Formula; Space group; Case; Theory; Remark; Highest optical phonon frequency at Γ [1/cm]; measured
delafossite AgAlO2; R-3m; at 3 GPa; GGA-PBEsol; without LO-TO splitting; 710; AgAlO2 (3-layer polytype, R-3m) at ambient pressure: highest zone-centre phonon = 711 cm⁻¹ (powder, Raman)
VIr5; P4/mmm; on the lattice of VPt5; HSE06; without LO-TO splitting; 228; -
CsTl2InBr4; P2/m; -; PET-MAD-S 1.6 (machine-learned potential); without LO-TO splitting; 100; -
Li2HgSiSe2Te2; #42; shear strain of +1.2% between the [010] and [100] directions; r²SCAN; without LO-TO splitting; 403; -
lithium borocarbide; #187; -; LDA; without LO-TO splitting; 1226; LiBC (hexagonal, ordered B-C layers, P63/mmc): highest zone-centre phonon = 1180 cm⁻¹ (infrared reflectivity)
HfZrNi2; #38; -; GGA-PBEsol; without LO-TO splitting; 227; -
B11 TiAu; -; uniaxially strained by +2.4% along [001], zero transverse strain; GGA-PBEsol; without LO-TO splitting; 277; -
ZrMn2; #139; -; r²SCAN; without LO-TO splitting; 321; -
GeSSe; #31; -; rVV10; without LO-TO splitting; 323; -
β-oxalic acid (C2H2O4); -; P = 4 GPa; r²SCAN+D3(BJ); without LO-TO splitting; 2752; -
dicalcium silicide; #225; -; HISS; without LO-TO splitting; 229; -
Mg3ZnO4; #25; -; GGA-PBEsol; without LO-TO splitting; 549; -
CsRbCaCl4; #107; -2.4% equibiaxial strain in (001); GGA-PBEsol; without LO-TO splitting; 337; -
V2TiSiC4; #156; -; r²SCAN; without LO-TO splitting; 748; -
Mg3Hg3Se5Te; #156; same cell size and shape as Cd3Hg3Se5Te; PET-OMAD-S (machine-learned potential); without LO-TO splitting; 275; -
ScAgTe2; #113; -; AM05; without LO-TO splitting; 199; -